At the optB88-vdW level, Cs3Bi2Br9 (P-3m1) shows an E_f of -1.32 eV per atom.

At the r²SCAN0 level, La2S3 (Pnma) shows an E_f of -2.67 eV per atom. Measurements on it find a formation enthalpy of -1287 kJ/mol (orthorhombic).

At the r²SCAN-L level, KCu3S2 (C2/m) shows a unit-cell edge length a of 14.559 Å, a length of lattice vector b of 3.890 Å, a unit-cell edge length c of 8.262 Å and a β of 113.50 degrees. In experiments on KCu3S2 (C2/m), a = 14.773, b = 3.946, c = 8.182 Å (single crystal, X-ray diffraction, on the paper's own axes).

According to vdW-DF-cx, GdScS3 (Pnma) has a local spin moment on Gd of 6.89 Bohr magnetons.

According to AM05, KSb (P2_1/c) has a volume of 38.5 Å^3/atom. In the lab, it shows a volume of 37.39 Å³/atom (diffraction).

According to B3LYP, tetragonal LaOCl has a volume of 20.4 Å^3/atom. Experiment gives LaOCl (P4/nmm) a volume of 19.47 Å³/atom (293 K, diffraction).

According to BEEF-vdW, Gd3Ga5O12 (Ia-3d) has a longitudinal sound speed of 6.04 km s⁻¹, a shear wave velocity of 3.36 km s⁻¹ and a Debye temperature T_D of 481 K. When it is measured, the longitudinal speed of sound is 6.393 km/s (garnet, single crystal, 298 K, Hill average of single-crystal constants, adiabatic, ultrasonic pulse), the transverse speed of sound is 3.529 km/s (garnet, single crystal, 298 K, Hill average of single-crystal constants, adiabatic, ultrasonic pulse) and the Debye temperature is 520 K.

At the G0W0@HSE06 level, rock-salt CsF (Fm-3m) (on the r2SCAN structure) shows a computed bandgap of 9.55 eV. Experiment gives it a band gap of 9.8 eV (rock salt, mostly low-temperature values).

At the optB88-vdW level, hcp Re (P63/mmc) shows a single-crystal elastic constant C33 of 654 GPa, a single-crystal elastic constant C44 of 151 GPa and a single-crystal elastic constant C66 of 168 GPa. Experimentally, it has a C33 of 717 GPa (hexagonal, single crystal, 293 K, ultrasonic), a C44 of 162.5 GPa (single crystal, 298 K, adiabatic) and a C66 of 171.4 GPa (hexagonal, single crystal, 298 K).

According to r2SCAN meta-GGA, Ruddlesden-Popper Sr2TiO4 (I4/mmm) has a unit-cell edge length a of 3.892 Å. Measurements on Sr2TiO4 (I4/mmm) find a = 3.89, c = 12.609 Å (tetragonal Ruddlesden-Popper n=1, ceramic, powder XRD).

According to HSEsol, NaLuS2 (R-3m) has a computed bandgap of 3.12 eV.

According to HSE06 hybrid DFT, Cd2SnO4 (Pbam) has a computed minimum direct band gap of 2.11 eV.

According to HSE06+D3, cubic EuF2 has a bulk modulus K of 75 GPa. Experimentally, it has a bulk modulus of 64.4 GPa (fluorite, single crystal, 300 K, adiabatic, from single-crystal constants, ultrasonic pulse).

At the r²SCANh level, MoOCl2 (C2/m) shows an E_f of -1.50 eV per atom. Measurements on it find a formation enthalpy of -126 kcal/mol (298 K).

At the PBEsol+DMFT at 600 K, paramagnetic level, Na2Ti6O13 (C2/m) (on the r2SCAN structure) shows a computed bandgap of 4.40 eV. As measured, Na2Ti6O13 (C2/m) has a band gap of 3.5 eV (powder).

According to rev-vdW-DF2, rock-salt YSb (Fm-3m) has a volume of 29.1 Å^3/atom. When it is measured, the volume is 29.28 Å³/atom (diffraction).

At the BLYP level, KAsSe2 (Cc) shows an E_f of -0.67 eV per atom.

According to DFT (PBEsol), T′-Nd2CuO4 (I4/mmm) has a volume of 13.4 Å^3/atom. In experiments on it, the volume is 13.57 Å³/atom (293 K, diffraction).

At the optB86b-vdW level, alpha-KHF2 shows a computed bandgap of 7.18 eV.

At the r2SCAN meta-GGA level, Ag3CuS2 (I41/amd) shows a volume of 18.3 Å^3/atom. As measured, it has a volume of 18.41 Å³/atom (diffraction).

At the optB88-vdW level, inverse spinel MgIn2S4 (Imma) shows a bulk modulus K of 68 GPa.

According to HISS, calcite-type FeBO3 (R-3c) (on the r2SCAN+U structure) has a computed minimum direct band gap of 4.72 eV.

At the vdW-DF3-opt2 level, layered Cs3Sb2I9 shows an E_f of -0.91 eV per atom.

At the QSGW with the vertex level, ZrSeS (P3m1) (on the r2SCAN+rVV10 structure) shows a computed bandgap of 1.58 eV. In experiments on ZrSeS (P-3m1), the band gap is 1.46 eV (single crystal, n-type, approximate).

At the LAK level, Mo5Ge3 (P6_3/mcm) shows a local spin moment on Mo of 0.51 Bohr magnetons.

According to vdW-DF3-opt2, Tl6SI4 (P4/mnc) has a computed bandgap of 1.45 eV. Measurements on it find a band gap of 2.04 eV (direct).

According to vdW-DF3-opt2, Sr(NO3)2 (Pa-3) has a computed minimum direct band gap of 3.77 eV.

At the optB88-vdW level, monoclinic Cu6Sn5 shows a bulk modulus K of 79 GPa. When Cu6Sn5 (C2/c) is measured, the bulk modulus is 84.4 GPa (ultrasonic pulse-echo).

According to PBE+D3, Pb4(BO3)2(SO4) (P2_1/c) has a unit-cell edge length a of 6.978 Å, a length of lattice vector b of 16.034 Å, a unit-cell edge length c of 9.661 Å and a β of 110.33 degrees.

At the r²SCAN, at 300 K with vibrations level, Re2C (P6_3/mmc) shows a volume of 11.6 Å^3/atom.

According to r²SCANh, tetragonal scheelite BiVO4 has a computed minimum direct band gap of 3.25 eV.

At the HSE06+D3 level, Ba3Ta2Se9 (P21/c) shows a volume of 26.9 Å^3/atom. As measured, Ba3Ta2Se9 (P21/c) has a volume of 28.37 Å³/atom (273 K, diffraction).